First-principles data

Task: estimate the r2SCAN meta-GGA result for MnFe$_4$Ga (P$\bar{1}$, no. 2).
Answer: V/N 12 Å³/atom

Q: What does r2SCAN0 give for Mg$_{15}$MnSi$_8$O$_{32}$ (R$\bar{3}$m, no. 166)?
A: The V/N is 9 Å³/atom.

Task: estimate the r2SCAN+rVV10 result for Pt$_3$In$_2$ (P6$_3$/mmc, no. 194).
Answer: V/N 19 Å³/atom

Task: estimate the DFT (PBEsol) result for Tb$_5$SnTe$_4$ (I4/m, no. 87).
Answer: V/N 28 Å³/atom

Task: estimate the HSE06 hybrid DFT result for SrPdF$_4$ (I4/mcm, no. 140).
Answer: V/N 15 Å³/atom

Task: estimate the r2SCAN meta-GGA result for Nb$_4$AlC$_2$ (P6$_3$/mmc, no. 194).
Answer: V/N 14 Å³/atom

Task: estimate the HSE06 hybrid DFT result for Ca$_2$Sn$_3$O$_8$ (C2/m, no. 12).
Answer: V/N 14 Å³/atom

Task: estimate the r2SCAN meta-GGA result for half-Heusler MgCuBi (F$\bar{4}$3m, no. 216).
Answer: V/N 21 Å³/atom

Task: estimate the r2SCAN+rVV10 result for tetragonal lead(II) tellurite.
Answer: V/N 17 Å³/atom
Experiment gives PbTeO3 (C2/c) a volume of 17.46 Å³/atom (295 K, diffraction).

Task: estimate the r2SCAN+rVV10 result for CuHg8As8P7 (Cm).
Answer: V/N 23 Å³/atom

Task: estimate the r2SCANh result for Ag$_7$Zn$_{16}$InB$_8$O$_{32}$ (I$\bar{4}$2m, no. 121).
Answer: V/N 10 Å³/atom

Task: estimate the r2SCAN meta-GGA result for SrNi$_4$As$_2$ (P4$_2$/mnm, no. 136).
Answer: V/N 15 Å³/atom

Task: estimate the r2SCAN meta-GGA result for LiCN (lithium cyanide) (Pnma, no. 62).
Answer: V/N 18 Å³/atom
As measured, LiCN (Pnma) has a volume of 17.69 Å³/atom (diffraction).

Q: What does r2SCAN meta-GGA give for Al$_7$RhW$_{12}$O$_{48}$ (P1, no. 1)?
A: The V/N is 15 Å³/atom.

Q: What does r2SCAN meta-GGA give for CuSbS (Pnma, no. 62)?
A: The V/N is 22 Å³/atom.

Task: estimate the r2SCAN meta-GGA result for Gd$_3$Co$_2$Ge$_7$ (Cmmm, no. 65).
Answer: V/N 18 Å³/atom